DFT results

We ran r2SCAN+rVV10 on γ-Ge$_3$N$_4$ and found that its isotropic shear modulus is 183 GPa, its isotropic Young's modulus is 443 GPa, its isotropic Poisson's ratio is 0.207, its elastic constant C11 is 410 GPa, its elastic constant C12 is 173 GPa and its elastic constant C13 is 173 GPa. In the lab, it shows a shear modulus of 188 GPa (laser ultrasonics). When Tl2TeBr6 (P4/mnc) (on the r2SCAN+rVV10 structure) is calculated with HISS, the calculated band gap is 2.8 eV. In experiments on it, the optical gap is 2.06 eV (optical). When Hg$_3$Cs$_2$I$_8$ (#8) (r2SCAN+rVV10 optimized structure) is calculated with r2SCANh, the calculated least direct gap is 2.62 eV. When Ni$_3$Ta (#11) is calculated with r2SCAN0, the energy of formation is -0.2 eV/atom. We ran DFT-LDA on Bi$_4$GeTe$_7$ (#164) and found that its energy of formation is -0.2 eV/atom. When Bi4GeTe7 (P-3m1) is measured, the formation enthalpy is -0.165 eV/atom. We ran GGA-PBE on Co3O4 (Fd-3m) and found that its isotropic shear modulus is 82.5 GPa, its isotropic Young's modulus is 218 GPa, its isotropic Poisson's ratio is 0.323, its elastic constant C11 is 300 GPa, its elastic constant C12 is 159 GPa and its elastic constant C13 is 159 GPa. Experimentally, it has a shear modulus of 83.7 GPa (polycrystal, 295 K, resonant ultrasound spectroscopy), a Young's modulus of 219 GPa (polycrystal, 295 K, resonant ultrasound spectroscopy) and a Poisson's ratio of 0.308 (polycrystal, 295 K, resonant ultrasound spectroscopy). When Al$_3$SrLiN$_4$ (#2) is calculated with r²SCAN, the lattice constant a is 5.835 Å, the lattice constant b is 7.471 Å, the lattice constant c is 9.914 Å, the cell angle α is 83.62 degrees and the cell angle β is 76.82 degrees. We ran LAK on rock-salt VO and found that its volume is 10 Å³/atom. When VO (Fm-3m) is measured, the volume is 8.57 Å³/atom (diffraction).